When 3C-SiC (space group F-43m) is calculated with GGA-PBE, the theoretical lowest direct band-gap energy E_dir is 4.527 eV. In experiments on it, the smallest direct gap is 6.0 eV (cubic, 300 K).
We ran GGA-PBEsol on Ba2ZrTiO6 (space group P4/mmm, tetragonal) (-0.5% uniaxial deformation along [001]) and found that its theoretical band gap is 1.8 eV. Experiment gives unstrained Ba2ZrTiO6 (alloy, Pm-3m) a band gap of 3.3 eV (diffuse reflectance).
We ran GGA-PBEsol on wurtzite MgO (space group P63mc) (+2.25% biaxial strain in the (0001) plane) (remark: doubtful: it relaxed to a cell whose proportions differ from the given one's by over 8%) and found that its theoretical lowest direct band-gap energy E_dir is 3.477 eV. Measurements on unstrained MgO (magnesia, Fm-3m) find a band gap of 7.8 eV.
When W2MoN3 (space group P-6m2) (-2% uniaxial strain along [1-100]) is calculated with LAK, the density of states within about 0.2 eV of the Fermi energy is 0.524 states/eV per atom.
We ran revTPSS on Hf3Ti2MoN6 (space group Pm) (-1.6% biaxial strain in the (010) plane) and found that its density of states within about 0.4 eV of the Fermi energy is 0.379 states/eV per atom.
We ran GFN1-xTB (tight binding) on wurtzite InN (space group P6_3mc, hexagonal) (-3% biaxial (10-10) strain at constant perpendicular cell length) (remark: without LO-TO splitting) and found that its highest phonon wavenumber at q = 0 (without LO–TO splitting) is 462 cm-1. In experiments on InN (F-43m), the highest zone-centre phonon is 457 cm⁻¹ (film, Raman scattering).
We ran GGA-PBE on InGaNAs (space group Pmm2, orthorhombic) and found that its enthalpy of formation is 0.0 eV per atom.
We ran PET-MAD-S 1.6+D3(BJ) (machine-learned potential) on trigonal Te ((0001) biaxial strain, ε = +1%) and found that its volume per atom is 35 Å³/atom. When unstrained Te (P3121) is measured, the volume is 33.94 Å³/atom (diffraction).